Computed values

Ca₂Pd₂Ag in Immm by DFT (r2SCAN) → intrinsic resistivity at 300 K 7.2 uOhm cm
NbP in P-6m2 by DFT (r2SCAN) → intrinsic resistivity at 300 K 23.0 uOhm cm [measured: NbP (non-centrosymmetric tetragonal, I41md): resistivity = 33 μΩ cm (single crystal, 300 K, electrical transport)]
D022 TaAl₃ by DFT (r2SCAN) → intrinsic resistivity at 300 K 25.0 uOhm cm [measured: resistivity = 141.9 μΩ cm]
PrPtSb in P6₃mc by DFT (r2SCAN) → intrinsic resistivity at 300 K 58.0 uOhm cm